r2SCAN, from the optical spectrum gives ThRu in Cmcm a plasma energy of the free electrons of 4.23 eV. r2SCAN+rVV10 predicts that BaMgBiCl in P4/nmm has a formation energy of -1.63 eV per atom. r2SCAN meta-GGA gives Hg3Tl in Pm-3m a density of 12.25 g/cm³, an energy above competing phases of -8 meV/atom, a cohesive energy of 0.90 eV/atom and a states at Fermi level of 0.29 per eV per atom. r2SCAN meta-GGA predicts that ScNb7 in P4/mmm (non-spin-polarized) has a volume of 18.7 Å³ per atom. r2SCAN meta-GGA gives NaHF2 (sodium hydrogen fluoride) in Pnnm a volume of 10.9 Å³ per atom. In the lab, NaHF2 (R-3m) shows a volume of 11.98 Å³/atom (diffraction). the learned potential PET-MAD, at its own relaxed structure and not DFT's predicts that NbOI2 (niobium oxydiiodide) in Immm has a volume in a learned potential, at its own relaxed structure of 29.11 Å³ per atom, a formation energy in a learned potential, at its own relaxed structures of -1.427 eV per atom and an energy above rivals in a learned potential, at its own relaxed structures of 13 meV per atom. perturbation theory (r2SCAN) predicts that CuBe2BS4 in Pmn21 has an electronic permittivity, as AMSET was given it of 6.1. linear response in PBEsol predicts that Hf2O in P-3m1 has an electron-phonon coupling λ of 0.33. r2SCAN+rVV10 with independent particles and HSE06's gap predicts that NaCaNbS4 in Pnma has an electronic permittivity by independent particles of 5.04, a Abbe number of 9.9, a spread of the onset of absorption between polarisations of 0.03 eV, a limiting solar efficiency of a film 500 nm thick of 2.4 % and an absorption coefficient at 589 nm of 0.00 per μm. r2SCAN+rVV10 predicts that SeBr2 in Pbcn has a field gradient Vzz at Br of 61.48 10²¹ V/m², an asymmetry η of the gradient at Br of 0.32, a quadrupole resonance frequency of ⁷⁹Br of 233.3 MHz and a quadrupole coupling of ⁷⁹Br of 458.9 MHz. HSE06 hybrid DFT gives PtHf2Se4S2 in P3m1 a theoretical band gap of 1.08 eV. r2SCAN meta-GGA gives HfH in P4/nmm a net magnetic moment of 0.00 μB per atom. r2SCAN, from the optical spectrum predicts that Li2BaPt in Pmmn has a plasma energy of the free electrons of 2.27 eV. r2SCAN meta-GGA gives Sr(HF2)2 in P4/mmm a volume of 12.7 Å³ per atom. r2SCAN, at 0 K, by one route gives CsAcGeSe4 in P21 a spontaneous polarisation of 6.3 μC/cm². r2SCAN meta-GGA predicts that Sm2SbN in P4/nmm has a volume of 24.4 Å³ per atom.